formula	symmetry	functional	V/N [Å^3/atom]	lab value
Cu3AsO4	I-42m	HSE06+D3	11.8	-
W4Ba5O15	P-3m1, #164	r²SCAN+rVV10	13.6	-
TiMn6Al5	Immm	r2SCAN	14.2	-
MnCd4TeSe4	I-4, #82	r²SCAN+rVV10	28.8	-
WLiN2	P63/mmc, #194	r2SCAN	9.6	-
Ga7As3O18	P2/m	r²SCAN+rVV10	10.0	-
calcite-type VBO3	-	r²SCAN+U	9.0	volume = 8.64 Å³/atom (diffraction)
Nb2GeN	Cmcm, #63	r2SCAN	13.7	-
GaNaO2	Fd-3m, #227	r²SCAN+rVV10	9.9	GaNaO2 (Pna21): volume = 13.12 Å³/atom (diffraction)
Ca3Ga2As2S2	R-3m	r²SCANh	22.9	-
AuSc15O40Se8	P1, #1	r2SCAN	13.5	-
CaMg2Te3	P63/mmc	r2SCAN	28.3	-
BiHf7O16	P1	r2SCAN	11.4	-
Cu12AsSe3S2	P-1, #2	PBEsol	15.3	-
NiAcC2	Pmc21, #26	r2SCAN	15.0	-
RhNiTe	P4/nmm, #129	r²SCAN+rVV10	15.7	-
V2O5	Fdd2, #43	r2SCAN	18.3	V2O5 (Pmmn): volume = 12.65 Å³/atom (diffraction)
PtW	R-3m, #166	r2SCAN	15.4	-
HgBe7Te8	Cm	r²SCAN+rVV10	23.9	-
6H-perovskite Ru2LaBa3O9	-	r2SCAN	15.5	-
Li2GeSe3	P21/c, #14	r²SCAN+rVV10	23.9	-
Cr8Al7Sb8PoO48	Cmm2, #35	r²SCAN+U	10.2	-
PtAc2N3	Immm, #71	r²SCAN+rVV10	16.8	-
Ge7Se12Cl4	P-4, #81	HSE06+D3	26.3	-